Calculated properties

PbSnSTe (R3m)
functional: PBEsol
average volume per atom: 28 Å^3/atom

rhombohedral Sb2SeTe2 (R-3m)
functional: PBE+D3(BJ)
average volume per atom: 30 Å^3/atom

theta-NTa (P-6m2)
functional: PBEsol
average volume per atom: 11 Å^3/atom
measured: volume 10.78 Å³/atom (diffraction)

AgNO2 (Imm2)
functional: rev-vdW-DF2
average volume per atom: 13 Å^3/atom
measured: volume 14.10 Å³/atom (diffraction)

orthorhombic O2Si (Pna21)
functional: r2SCAN
average volume per atom: 15 Å^3/atom
measured: O2Si (P3221): volume 12.56 Å³/atom (diffraction)

trigonal Cd2S3Zn (P3m1)
functional: MACE-MPA-0 (machine-learned potential)
average volume per atom: 24 Å^3/atom

tetragonal CInN3Zr3 (P4/mmm)
functional: PBEsol
average volume per atom: 12 Å^3/atom

orthorhombic PtSi2Zr (Pmn21)
functional: MACE-MPA-0 (machine-learned potential)
average volume per atom: 16 Å^3/atom